{"formula": "monoclinic NbS2Cl2", "sg": "C2/m", "xc": "r2SCAN+D4", "minimum splitting between the top two valence bands near the VBM [eV]": 0.88, "effective hole mass mh* along the direction of smallest mass [m₀]": 1.10, "hole effective mass in the heaviest direction [m₀]": 11.68, "energy separation to the next band at the valence band maximum [eV]": 1.14, "in-plane electron effective mass anisotropy ratio (max/min)": 1.8, "minimum in-plane me* [m₀]": 1.32}
{"formula": "rhombohedral MgB8O6", "sg": "R-3m", "xc": "r2SCAN", "formation enthalpy [eV atom⁻¹]": -1.65}
{"formula": "rhombohedral Hf4H3", "sg": "R-3m", "xc": "r2SCAN", "atomic volume [Å^3/atom]": 13.7}
{"formula": "tetragonal LaCo2Ge2", "sg": "I4/mmm", "xc": "PBEsol", "atomic volume [Å^3/atom]": 16.5}
{"formula": "rhombohedral Rb3C6H2", "sg": "R-3m", "xc": "r2SCAN+rVV10", "formation enthalpy [eV atom⁻¹]": -0.13}
{"formula": "hexagonal Mg6AuGa2", "sg": "P-62m", "xc": "PBEsol", "density [g/cm³]": 4.55, "N(EF) [per eV per atom]": 0.37}
{"formula": "CuI", "sg": "P-3m1", "xc": "optB86b-vdW", "formation enthalpy [eV atom⁻¹]": -0.12, "expt.": "CuI (marshite, F-43m): formation enthalpy -67.8 kJ/mol (298 K)"}
{"formula": "orthorhombic ZnBe4S5", "sg": "Imm2", "case": "temperature: 300, bands: hse06, carriers: holes, doping: 19", "xc": "r2SCAN's bands fitted to HSE06's (with spin-orbit coupling)", "HSE06 band gap of the underlying bands, including spin–orbit coupling [eV]": 3.87}
{"formula": "cubic ScMgCd2", "sg": "Fm-3m", "xc": "r2SCAN", "magnetic moment per atom [μ_B/atom]": 0.00}
{"formula": "KPt2S3", "sg": "R-3m", "xc": "r2SCAN, of the electrons alone, at long wavelengths", "optical anisotropy Δn": 1.154}
{"formula": "orthorhombic KAgO", "sg": "Ibam", "xc": "r2SCAN+rVV10", "atomic volume [Å^3/atom]": 19.4, "expt.": "KAgO (I-4m2): volume 22.34 Å³/atom (diffraction)"}
{"formula": "tetragonal Ca2Pd", "sg": "I4/mmm", "xc": "phonons alone in r2SCAN, at 300 K", "r2SCAN electron mean free path at 300 K [nm]": 22.7}